Computed values

PBE run on LiP₅ in Pna2₁ finished: formation energy = -0.22 eV atom⁻¹
PBEsol run on BiMg₂ in Amm2, (010) slab, 3.5 Å thick layer finished: N(E) within ~0.2 eV of EF = 0.275 states/eV per atom
PBE run on WSiC₂ in R3m, (112̄0) slab, 4.7 Å thick layer finished: mean nearest-neighbour distance = 1.876 Å, distance between the top and bottom atomic planes of the slab = 3.287 Å, minimum atomic pair distance r_min = 1.808 Å
PBE+D3 run on SnSe₂ (tin diselenide) in I4̄2d finished: calculated band gap Eg = 1.07 eV; vs measured: SnSe2 (1T layered hexagonal (trigonal), P-3m1): band gap = 1.21 eV (77.6 K, scanning tunneling spectroscopy)